DFT results

We ran GGA-PBEsol on BeB12C2 (R-3m) and found that its lattice constant a is 5.583 Å, its lattice constant c is 12.32 Å, its density is 2.439 g/cm³ and its mean distance to the nearest neighbour is 1.633 Å.
When CrBr2 (C2/m) (P = 3 GPa) is calculated with rVV10 (remark: not the ground state), the lowest optical phonon at the zone centre (negative if imaginary) is 81.47 cm⁻¹.
When CdSn5O6 (P4mm) is calculated with r²SCAN+D3(BJ), the formation energy is -1.30 eV per atom.
When rhombohedral BiAlO3 (R3c) is calculated with GGA-PBE, the volume is 11.5 Å³ per atom.
We ran PBE0@PBE on ordered Mg0.25Zn0.75O (P3m1) (biaxially strained by -2.4% in the (11-20) plane) and found that its theoretical band gap is 3.75 eV. When Mg0.25Zn0.75O (alloy, wurtzite, P63mc) is measured, the band gap is 3.8 eV (film, 300 K, optical absorption).
When HfTiN2 (P4/mmm) (at 2 GPa) is calculated with PET-OMat-S (machine-learned potential), the lowest optical phonon at the zone centre (negative if imaginary) is 196.0 cm⁻¹.
When PtBi2 (P31m) is calculated with r²SCAN, the lattice constant a is 6.624 Å, the lattice constant c is 6.345 Å, the density is 12.67 g/cm³, the mean distance to the nearest neighbour is 2.784 Å and the shortest distance from Pt to another atom is 2.740 Å. As measured, it has a = 6.571, c = 6.171 Å (trigonal layered, noncentrosymmetric P31m, single crystal, single-crystal X-ray diffraction). As measured, PtBi2 (pyrite, Pa-3) has a density of 13.526 g/cm³ (298 K).
When V6O13 (C2/m) (biaxially strained by -1.5% in the (001) plane) is calculated with HSE03, the theoretical band gap is 0.00 eV. Measurements on unstrained V6O13 (phase not stated) find a band gap of 0.12 eV (100 K, insulating phase, approximate, angle-integrated photoemission gap, soft X-ray photoemission).
We ran GGA-PBE on TiNbAlC (P-3m1) (+3.6% strain applied along the [0001] axis) and found that its theoretical band gap is 0.00 eV.
We ran LDA on Ge7Se6Te (C2/m) and found that its bulk modulus is 68 GPa.
We ran PET-OMAD-S+D3(BJ) (machine-learned potential) on WMo3S6Te2 (Imm2) and found that its lowest optical phonon at the zone centre (negative if imaginary) is 33.38 cm⁻¹.
When Pb2TiSnO6 (I4mm) (-0.5% biaxial strain in the (001) plane) is calculated with MACE-MPA-0 (machine-learned potential), the energy relative to the unstrained cell is 0.323 meV/atom and the mean in-plane stress, positive in tension is -0.682 GPa.
We ran GGA-PBEsol on PbFe2ZrO6 (R3) and found that its magnetic moment is 0.00 μB per atom.
We ran GGA-PBEsol on rock-salt LaS (Fm-3m) and found that its volume is 24.4 Å³ per atom. As measured, it has a volume of 24.24 Å³/atom (diffraction).
When LiSbO2 (Pmma) (biaxially strained by +3% in the (001) plane) is calculated with GGA-PBE, the lattice constant a is 4.341 Å, the lattice constant b is 4.426 Å, the lattice constant c is 6.110 Å, the density is 4.546 g/cm³, the mean distance to the nearest neighbour is 2.022 Å and the shortest distance from Sb to its first shell of neighbours is 2.101 Å.
We ran GGA-PBEsol on KCd4P3 (R-3m) (biaxially strained by +3% in the (0001) plane) and found that its lattice constant a is 4.458 Å, its lattice constant c is 34.22 Å, its density is 4.919 g/cm³, its mean distance to the nearest neighbour is 2.692 Å, its shortest distance from Cd to its first shell of neighbours is 2.543 Å and its longest distance from Cd to its first shell of neighbours is 2.768 Å. In experiments on unstrained KCd4P3 (R-3m), a = 4.353, c = 35.381 Å (200 K, diffraction).
When Fe5Co6Pt2Ni (P4mm) is calculated with EAM (force field), the elastic constant C44 is 126.0 GPa.
We ran SevenNet-0 (machine-learned potential) on TiRu2Al (P4/mmm) (+2% strain applied along the [001] axis) and found that its lowest optical phonon at the zone centre (negative if imaginary) is 104.8 cm⁻¹.
We ran r²SCAN on VO2(R) ((001)-layered antiferromagnetic order) and found that its magnetic moment is 0.00 μB per atom.
We ran GGA-PBEsol on KLaTi2O6 (Amm2) and found that its longest distance from La to its first shell of neighbours is 2.777 Å.
When SnPtS4 (C2/m) is calculated with optB88-vdW, the hole mass (harmonic mean over directions) is 0.537 m_e.
When Mg5ZnS6 (C2/m) is calculated with GGA-PBEsol, the volume is 17.1 Å³ per atom.
We ran GGA-PBE on Mn2Ir4HgGe (R-3m) (+1.5% biaxial strain in the (0001) plane) and found that its volume is 15.2 Å³ per atom.
When TaRuCoAl (P4mm) is calculated with LDA, the volume is 13.3 Å³ per atom.